formula & symmetry & case & experiment & functional & result \\
\hline
ZrHfRu2 & P4/mmm, #123 & - & - & r2SCAN & ab-plane electron-phonon resistivity at 300 K 6.473 μΩ-cm; 300 K lattice-scattering resistivity along c 6.787 μΩ-cm; total EPC strength λ 0.133; electronic mean free path ℓ at 300 K 39.58 nm \\
TaPt6Si4 & P-6m2, #187 & - & - & HSE06 & ΔEf -0.70 eV per atom \\
Zr2TiCu & P4/mmm, #123 & +3% (100) biaxial strain & - & r2SCAN & minimum optical phonon frequency ω_min at the Γ point (imaginary modes negative) 106.6 cm⁻¹ \\
ZrTaNiSi3 & Amm2 & - & - & HSE06 & minimum optical phonon frequency ω_min at the Γ point (imaginary modes negative) 122.5 cm⁻¹ \\
In3Ga3P4Sb2 & P3m1, #156 & - & - & PBEsol & single-crystal elastic constant C44 26.81 GPa; Voigt-Reuss-Hill Poisson ratio ν_VRH 0.278; Vickers hardness (empirical model) 4.811 GPa; longitudinal wave speed cL in a polycrystal 4.553 km s⁻¹; transverse acoustic velocity vT in polycrystalline form 2.525 km s⁻¹; elastic Debye temperature θD 284.5 K \\
BaMgPtO3 & C2/m, #12 & - & - & HSE06 & avg. NN distance at the Mg site (7 neighbors) 2.404 Å \\
double perovskite cesium sodium indium chloride & - & - & optical gap = 4.9 eV (powder, UV-vis absorption) & r2SCAN & calculated minimum direct energy gap 3.753 eV \\
CoCuAl & I4mm & -1.2% uniaxial strain along [110] & - & PBEsol & calculated bandgap energy 0.00 eV \\